First-principles data

PBEsol run on lithium gallium germanide (LiGaGe) [P6_3mc], +2% biaxial strain in the (0001) plane (remark: doubtful) finished: density of states within about 0.2 eV of the Fermi energy = 0.110 states/eV per atom
PBE run on tungsten mononitride (WN) [P6_3/mmc] finished: volume = 10 A^3/atom [observed: WN (P-6m2): volume 10.23 Å³/atom (diffraction)]